Computed values

Na4Te3 (space group R-3m) | an independent-particle absorption spectrum (r2SCAN+rVV10, shifted to HSE06's gap) | birefringence at 589 nm 2.698 | theoretical absorption onset relative to the band gap 0.53 eV
C2PdRb2 (space group P-31m) | the Bethe-Salpeter equation (on r2SCAN's bands) | S1 exciton binding energy (BSE) 0.618 eV | energy offset ΔE of the lowest optically bright exciton from the lowest singlet state 75 meV | energy difference ΔE between the first non-dark singlet state and the lowest singlet state 75 meV | total oscillator strength density of the lowest-lying bright exciton 4.11 per nm³ | oscillator strength of the first bright exciton along its strongest polarization direction 12.3 per nm³ | singlet–triplet exchange splitting of the lowest exciton 182.3 meV
CdH2O2 (space group Fdd2) | r2SCAN+D4 | ρ 4.21 g cm⁻³ | decomposition energy (negative if stable) 61 meV atom⁻¹ [measured: CdH2O2 (trigonal, P-3m1): density 4790 kg/m³ (288 K)]
O2Si (space group I4/mcm) | r2SCAN+D3 | ρ 2.68 g cm⁻³ | decomposition energy (negative if stable) 447 meV atom⁻¹ [measured: O2Si (amorphous, fused quartz fiber): density 2.2 g/cm³]
F2NaNbO2 (space group Pc) | r2SCAN+rVV10 | magnetic moment per atom 0.0 μ_B/atom
AsCsSe2 (space group C2/m) | HSE | atomic volume 49 A^3/atom [measured: AsCsSe2 (Pbca): volume 34.04 Å³/atom (diffraction)]
Ag2H3LiS3 (space group Cm) | r²SCAN | magnetic moment per atom 0.0 μ_B/atom
Hf2N2S (space group P-3m1), temperature: 300 | Boltzmann equation in PET-MAD, on a structure that the potential relaxed and DFT didn't | average κL at room temperature (MLIP, BTE) 12.15 W/mK | maximum directional lattice thermal conductivity κ_lat at room temperature (BTE with MLIP force constants) 14.26 W/mK | min. principal κL (300 K, BTE, MLIP) 7.94 W/mK | κph anisotropy ratio (max/min, 300 K, MLFF + BTE) 1.80 | average lattice thermal conductivity without isotope scattering at room temperature from the Boltzmann transport equation with a machine-learned interatomic potential 12.28 W/mK | average fractional linewidth Γ/ω at room temperature from the phonon BTE with an ML potential 1.1 %
Mg3V2Al18 (space group Fd-3m) | r²SCAN | hyperbolic window width ΔE 0.00 eV | chroma in the L*a*b* color space 3 | L* colour parameter 86 | red–green coordinate a* -1 | b* color value (+ yellow, − blue) -2 | minimum ħω_p over polarizations 2.49 eV
NaSbSr (space group Pnma) | r²SCAN | electron effective mass 0.60 m_0
Pt3Se8Ta2 (space group Pbam) | r²SCAN | theoretical E_gap 0.9 eV
NbS2Se (space group P21/m) | r2SCAN+rVV10 | magnetic moment per atom 0.0 μ_B/atom